DFT results

With PBEsol, we obtain for Mg6 O7 Zn1 (I4/mmm) ((110) plane strained biaxially by +2.4%) an E(ε) − E(0) of 9.477 meV per atom and a mean in-plane stress σ_∥ (positive = tensile) of 6.634 GPa.

With r2SCAN, we obtain for Ge5 Sn3 (Cm) a DOS near E_F (about ±0.4 eV) of 0.065 states/eV per atom and a ΔE_mix vs. P63/mmc Ge and P63/mmc Sn of 47.59 meV per atom.

With r2SCAN+D3(BJ)-ATM, we obtain for monoclinic Cu2GeS3 (Cc) ((001) plane strained biaxially by -1.5%) an E(ε) − E(0) of 4.486 meV per atom and a mean in-plane stress σ_∥ (positive = tensile) of -2.693 GPa.

With TASK, we obtain for 3R-CuAlO2 a theoretical lowest direct bandgap of 3.355 eV.

With PBEsol, we obtain for LiC (Immm) (remark: without LO-TO splitting) a highest Γ-point phonon frequency of 1887 cm^-1. In the lab, it shows a highest zone-centre phonon of 1872 cm⁻¹ (powder, Raman at room temperature).

With r2SCAN, we obtain for Hf1 Pd5 (P2/m) a volume per atom of 15.6 Å^3/atom.

With PET-OMat-S+D3(BJ) (machine-learned potential), we obtain for Hf1 O4 Ti1 (I4_1md) (+3.6% [001] uniaxial strain) a volume per atom of 11.7 Å^3/atom.

With PBEsol, we obtain for Ag1 In1 Mg1 Pd1 (F-43m) a room-temperature resistivity of 6.4 μΩ·cm.

Calculations on S2 Sc2 Se1 (Immm) with PBEsol (remark: without LO-TO splitting) yield a highest Γ-point phonon frequency of 327 cm^-1.

With r2SCAN, we obtain for C1 Hf3 N2 (Immm) a crystal density of 13.39 g/cm³, a ⟨d_NN⟩ of 2.270 Å, a cell parameter a of 3.230 Å, a unit cell dimension b of 4.556 Å, a c of 9.704 Å and a mean distance between the hafnium site and the 6 closest atoms of 2.283 Å.

Calculations on GeSi7 (Cm) with r2SCAN yield a lowest zone-centre optic mode frequency (negative when imaginary) of 102.1 cm^-1.

With r2SCAN, we obtain for C4Nb7Mo (P3m1) a crystal density of 7.911 g/cm³, a ⟨d_NN⟩ of 2.174 Å, a cell parameter a of 6.245 Å, a c of 4.937 Å, an average distance from Mo to its 3 nearest neighbors of 2.144 Å and an average distance from Nb to its 3 nearest neighbors of 2.191 Å.